Simulation summary

[rSCAN] wurtzite BP (P63mc), -1.2% biaxial strain in the (11-20) plane: cell volume per atom = 11 Å³/atom; vs observed: unstrained BP (F-43m): volume 11.77 Å³/atom (diffraction)
[r²SCAN] AlBP₂ (P4̄m2, No. 115), under 20 GPa pressure: hole conductivity effective mass (directional harmonic mean) = 0.313 m_e
[DFT-LDA] BeRh (Pm-3m): density of states within about 0.4 eV of the Fermi energy = 0.601 states/eV per atom
[rigid-ion Morse (force field)] TiSiO4 (I-4m2), +2.4% uniaxial strain along [110]: cell volume per atom = 10 Å³/atom
[r²SCAN] wurtzite aluminum nitride (P6₃mc, No. 186), under 1.5 GPa pressure: cell volume per atom = 10 Å³/atom; vs observed: AlN (P63mc) at ambient pressure: volume 10.43 Å³/atom (diffraction)
[GGA-PBEsol] RuCu2Al (Fm-3m): lowest zone-centre optic mode frequency (negative when imaginary) = 185.3 cm-1
[PBE+D3] face-centered tetragonal indium, uniaxially strained by -1.2% along [100] (remark: doubtful: the k-mesh, or the interpolation on it, may be too coarse): strain energy = -0.096 meV/atom, σ (uniaxial, tension positive) = -0.223 GPa
[PET-OMAD-S (machine-learned potential)] B₆V₂Zr (R3̄m, No. 166): transverse wave speed cT in a polycrystalline solid = 6.185 km s⁻¹, Debye temperature derived from elastic moduli = 989.6 K
[PET-OMAD-S (machine-learned potential)] HfSnTe₄ (I4̄, No. 82): lowest zone-centre optic mode frequency (negative when imaginary) = 35.02 cm-1
[GGA-PBEsol] AlB2-type NbB2 (P6/mmm): lattice constant a = 3.095 Å, lattice constant c = 3.289 Å, density ρ = 6.972 g/cc, avg. NN distance rNN = 2.001 Å, shortest Nb–X distance (X in the first shell) = 2.428 Å, longest Nb–X distance (X = first-shell neighbor) = 2.428 Å; vs observed: a = 3.086, c = 3.318 Å (AlB2 type), density 6.97 g/cm³ (hexagonal)
[r²SCAN] HfNbN (P4/nmm): compression modulus = 220 GPa
[r²SCAN] B1 sodium iodide, under 0.5 GPa pressure: hole conductivity effective mass (directional harmonic mean) = 0.805 m_e